When ordered MgZr₁.₅Ti₀.₅O₅ [Cm] is calculated with DFT-PBEsol, the volume is 12.9 Å³ per atom.
When MgTlInCl4 [Cm] is calculated with r2SCAN+SOC, the volume is 27.1 Å³ per atom.
When Ir₈Mn [I4/mmm] is calculated with DFT-r2SCAN, the volume is 14.1 Å³ per atom.
We ran optB86b-vdW on L12 GaFe₃ and found that its volume is 11.9 Å³ per atom. Experimentally, it has a volume of 12.45 Å³/atom (diffraction).
When PdRb₂P₂ [Cmcm] is calculated with MACE-MPA-0 (machine-learned potential), the volume is 29.9 Å³ per atom.
We ran MACE-MPA-0 (machine-learned potential) on ordered ZnS₀.₅Se₀.₅ [P4̄m2] (pressurized to 4.5 GPa) and found that its volume is 20.6 Å³ per atom.
When ordered Mo₀.₇₅W₀.₂₅O₃ [Cm] (pressurized to 6 GPa) is calculated with DFT-PBEsol, the volume is 13.4 Å³ per atom.
We ran DFT-r2SCAN on Ni₃VSe₄ [P4̄3m] and found that its volume is 19.7 Å³ per atom.
When Sn₂AuSb [R3̄m] (+2% biaxial strain parallel to (0001)) is calculated with PET-OMAD-S (machine-learned potential), the volume is 25.3 Å³ per atom.
When YScAl2N4 [C2/m] (+4.5% biaxial strain in the (001) plane) is calculated with DFT-PBEsol, the volume is 11.1 Å³ per atom.
We ran DFT-r2SCAN on AgSbF₄ [P4/mmm] and found that its volume is 14.6 Å³ per atom.
We ran GFN1-xTB (tight binding) on InN [F-43m] (+2.4% uniaxial strain along [111]) and found that its volume is 17.6 Å³ per atom. In experiments on unstrained InN (P63mc), the volume is 15.39 Å³/atom (diffraction).
When VAlB [Cmcm] is calculated with DFT-HSE06, the volume is 10.7 Å³ per atom.
When Ge₃O₄ [P2₁/c] (uniaxially strained by +0.75% along [001]) is calculated with r2SCAN+rVV10, the volume is 12.8 Å³ per atom.
When ZnO (+1.6% biaxial strain parallel to (112̄0)) is calculated with DFT-PBEsol, the volume is 12.0 Å³ per atom. Experimentally, unstrained ZnO (P63mc) has a volume of 11.90 Å³/atom (293 K, diffraction).
We ran DFT-r2SCAN on ordered BaRhSi₁.₅Ge₁.₅ [C2] and found that its volume is 20.3 Å³ per atom.
When ordered Mo₀.₅W₀.₅Ge₂ [Cmmm] (pressurized to 3 GPa) is calculated with DFT-r2SCAN, the volume is 14.8 Å³ per atom.
We ran DFT-PBEsol on HgCs₂Br₃Cl [Cm] (remark: doubtful: it relaxed to a cell whose proportions differ from the given one's by over 8%) and found that its volume is 37.1 Å³ per atom.
When Sc₄PS₄ [I4/m] is calculated with DFT-HSE06, the volume is 19.7 Å³ per atom.
When PtRu [Pmma] is calculated with PET-OMat-S (machine-learned potential), the volume is 14.7 Å³ per atom.
When SnRh₂Mn [I4/mmm] is calculated with SevenNet-0 (machine-learned potential), the volume is 15.6 Å³ per atom. Experiment gives SnRh2Mn (Fm-3m) a volume of 15.27 Å³/atom (diffraction).
When ordered Sr₀.₅Ca₀.₅RuSi₀.₂₅Ge₀.₇₅ [I4mm] is calculated with DFT-r2SCAN, the volume is 21.8 Å³ per atom.
When PbBeS₂ [Pmc2₁] is calculated with DFT-r2SCAN, the volume is 23.4 Å³ per atom.
When AlNiZr₂ [Pmm2] is calculated with HISS, the volume is 18.0 Å³ per atom.